C9H3N3 (P21): calculated and measured properties

Volume: calculated: r2SCAN+rVV10 12.77 Å³/atom | experiment: 13.44 Å³/atom (173 K, diffraction)